PET-OMat-S (machine-learned potential) run on layered perovskite Sr2MoO4 (space group I4/mmm) finished: atomic volume = 15 Å³ per atom
PET-OMAD-S (machine-learned potential) run on CdZn₃S₄ (space group P3m1) finished: arithmetic mean of the Voigt and Reuss shear moduli = 27.39 GPa, isotropic Young's modulus in the Voigt–Reuss–Hill (VRH) scheme = 72.70 GPa, stiffness matrix element C11 = 105.4 GPa, stiffness matrix element C12 = 52.77 GPa, stiffness matrix element C13 = 45.06 GPa, stiffness matrix element C33 = 136.6 GPa
PET-MAD-S 1.6 (machine-learned potential) run on chalcopyrite CdSnSb₂, biaxially strained by +1.5% in the (001) plane finished: atomic volume = 35 Å³ per atom
DFT-PBEsol run on pyrochlore Lu₂Ti₂O₇ (space group Fd3̄m) finished: atomic volume = 11 Å³ per atom
PET-MAD-S 1.6 (machine-learned potential) run on CdZnSeTe (space group Pmm2), biaxially strained by +1% in the (001) plane finished: strain energy = 0.956 meV atom⁻¹, average in-plane stress (tensile positive) = 0.521 GPa
DFT-PBE run on HfCoNiSi₂ (space group I4̄m2) finished: atomic volume = 14 Å³ per atom
LDA+U run on MgZrO3 (space group P4mm) finished: calculated band gap Eg = 2.3 eV
DFT-r2SCAN run on fluorite-type PtAl2 (space group Fm-3m) finished: atomic volume = 17 Å³ per atom [experiment: volume = 17.20 Å³/atom (diffraction)]
SCAN run on sylvite (KCl) finished: atomic volume = 31 Å³ per atom [experiment: volume = 30.94 Å³/atom (diffraction)]
DFT-HSE06 run on HfZr₃O₈ (space group P2) finished: calculated minimum direct energy gap = 6.087 eV
EAM (force field) run on NiCo₂AgAl₂ (space group P4̄m2) (remark: doubtful: it relaxed to a cell whose proportions differ from the given one's by over 8%) finished: min. optical phonon freq. at Γ (imag. as negative) = 39.89 cm^-1
SevenNet-l3i5 (machine-learned potential) run on Ru5Cu3 (space group Im-3m) finished: atomic volume = 13 Å³ per atom